At the PBEsol level, rhombohedral PbCdSeTe [R3m] (lattice parameters set to PbZnSeTe values) shows a calculated direct gap E$_g$,dir of 0.359 eV.

At the PET-MAD-S 1.6+D3(BJ) (machine-learned potential) level, monoclinic Y$_6$GaAlN$_8$ [C2/m] shows a bulk modulus B of 170 GPa.

According to PBE, Zr3SiO8 [P2/m] (on the lattice of Ti3SiO8) (remark: doubtful: a control may not isolate what it is meant to, or may not be quite as described) has a calculated energy gap of 2.81 eV.

At the PBEsol level, beta-stannous telluride (external pressure of 6 GPa) shows a melting point of 919.2 K. Experimentally, SnTe (Fm-3m) at ambient pressure has a melting point of 1079 K (CRC Handbook value).

At the PBE level, cubic Ti$_4$CN$_3$ [Pm$\bar{3}$m] (external pressure of 2.5 GPa) shows a calculated energy gap of 0.00 eV.

At the PET-MAD-S 1.6 (machine-learned potential) level, Ba2ZrTiO6 [P4/mmm] (-1% uniaxial strain along [110]) shows an average volume per atom of 13.8 A^3/atom.

According to r2SCAN, tetragonal tellurium(IV) oxide [P4$_2$/mnm] (remark: doubtful) has a density of states within about 0.2 eV of the Fermi energy of 0.035 states/eV per atom.

At the vdW-DF-C09 level, cubic Ba$_2$ZrSnO$_6$ [Fm$\bar{3}$m] (remark: doubtful: it includes the strain energy of another functional's geometry) shows a heat of formation of -3.11 eV atom⁻¹.

At the GFN1-xTB (tight binding) level, orthorhombic In$_3$P$_2$As [Imm2] shows a Hill-averaged shear modulus G$_H$ of 21.25 GPa and an aggregate Young's modulus Y (VRH) of 57.23 GPa.

According to PBE, orthorhombic PtNiAl$_2$ [Pmn2$_1$] ((100) plane strained biaxially by +1.5%) has an average volume per atom of 14.3 A^3/atom.

According to PBEsol, 2H-BaMnO3 [P63/mmc] (remark: not the ground state) has a maximum spin magnetic moment on a single atom of 2.681 Bohr magnetons. In the lab, BaMnO3 (P63/mmc) shows an ordered moment of 1.31 μB (for Mn, 1.7 K, neutron powder diffraction).

According to PBE+D3(BJ), hexagonal InGaS$_2$ [P$\bar{6}$m2] ((0001) plane strained biaxially by +1.5%) (remark: without LO-TO splitting) has a highest Γ-point phonon frequency of 323 cm^-1.

At the AM05 level, rhombohedral YAlN$_2$ [R$\bar{3}$m] shows a conduction-band effective mass of 0.30 m₀.

According to MACE-MPA-0 (machine-learned potential), hexagonal LiInC$_{12}$ [P6/mmm] (remark: doubtful: it relaxed to a cell whose proportions differ from the given one's by over 8%) has a frequency of the lowest Γ-point optical mode (negative values denote imaginary frequencies) of -72.22 cm^-1.

At the PBE+D3(BJ) level, WSnS4 [P-3m1] (on the lattice of WReS4) shows a density of states within about 0.4 eV of the Fermi energy of 0.242 states/eV per atom.

At the PBEsol level, Sc2GaY2N5 [I4/mmm] (+0.5% uniaxial strain along [100]) shows a cell parameter along the c axis of 22.48 angstrom, a crystal density of 5.474 g cm⁻³, a mean nearest-neighbour distance of 2.157 angstrom, a distance from gallium to the closest atom in its first coordination shell of 2.030 angstrom, a largest Ga–ligand distance in the first coordination shell of 2.030 angstrom and an avg. transverse strain ε$_T$ of -0.095 %.

At the PBEsol level, monoclinic TaNb$_7$N$_8$ [P2/m] shows a density of states within about 0.4 eV of the Fermi energy of 0.430 states/eV per atom.

At the PBEsol level, hexagonal ZnTiSn [P6$_3$/mmc] shows a total magnetic moment per atom of 0.27 μ_B/atom.

According to HSE06@PBE, cubic perovskite barium zirconium oxide (uniaxial [111] strain of +2%) has a calculated direct gap E$_g$,dir of 5.165 eV. When unstrained BaZrO3 (cubic perovskite, Pm-3m) is measured, the smallest direct gap is 5.3 eV (Γ-Γ).

According to PBE+D4, cubic strontium difluoride [Fm$\bar{3}$m] has an average volume per atom of 16.6 A^3/atom. In the lab, SrF2 (Fm-3m) shows a volume of 16.26 Å³/atom (diffraction).

At the r2SCAN+rVV10 level, fluorite-type nickel disilicide shows a density of states within about 0.2 eV of the Fermi energy of 0.271 states/eV per atom and a Fermi velocity averaged over the Fermi surface of 6.701 10⁵ m/s.

According to PBE, In2CuSn [C2/m] (at 1.5 GPa) has a density of states within about 0.2 eV of the Fermi energy of 0.382 states/eV per atom and a Fermi velocity averaged over the Fermi surface of 11.24 10⁵ m/s.

At the PW91 level, tetragonal Cd$_2$SSe [P4/mmm] shows a stiffness matrix element C44 of 29.50 GPa.

According to PBE, a 2D sheet of VWS2Te2 (ε_biax = +1.5% in plane) (remark: doubtful) has a WF of 4.73 eV.

At the HSE06@PBE level, In2GaYN4 [Pm] shows a calculated energy gap of 1.65 eV.

At the MACE-MPA-0 (machine-learned potential) level, rhombohedral Ti$_3$Nb$_2$N$_5$ [R$\bar{3}$m] (remark: without LO-TO splitting) shows a highest Γ-point phonon frequency of 556 cm^-1.

At the PBE level, rhombohedral LuBiAl$_2$O$_6$ [R3] shows a conduction-band effective mass of 0.46 m₀.

According to PBE, tetragonal MoSnS$_4$ [P$\bar{4}$m2] (remark: doubtful: it includes the strain energy of another functional's geometry) has a heat of formation of -0.13 eV atom⁻¹.

At the r2SCAN level, elemental silicon-I shows an isotropic Poisson ratio (VRH) of 0.213, an empirical-model Hv of 10.47 GPa, a longitudinal acoustic velocity (polycrystalline average) of 9.062 km/s, an aggregate shear-wave velocity V$_S$ of 5.471 km/s and a θ$_D$ from elastic constants of 662.0 K. Experimentally, it has a Poisson's ratio of 0.223 (isotropic aggregate from single-crystal elastic data), a Knoop hardness of 1150 kgf/mm² (diamond, 300 K), a longitudinal speed of sound of 8600 m/s, a transverse speed of sound of 5420 m/s (average value) and a Debye temperature of 625 K (diamond, mean value).

At the PBEsol level, CdNiO2 [P3m1] (on the lattice of CdZnO2) shows a density of states within about 0.2 eV of the Fermi energy of 0.529 states/eV per atom, a Fermi velocity averaged over the Fermi surface of 1.668 10⁵ m/s, a spin polarization near E$_F$ of -90.10 % and a maximum spin magnetic moment on a single atom of 1.527 Bohr magnetons.

According to PBE, NbTi3Si2Ge2 [Pmmm] (+1.5% uniaxial strain along [001]) has an average volume per atom of 15.8 A^3/atom.

At the LAK level, tetragonal Ta$_3$V$_3$N$_4$ [P4mm] (remark: doubtful: it includes the strain energy of another functional's geometry) shows a heat of formation of -0.98 eV atom⁻¹.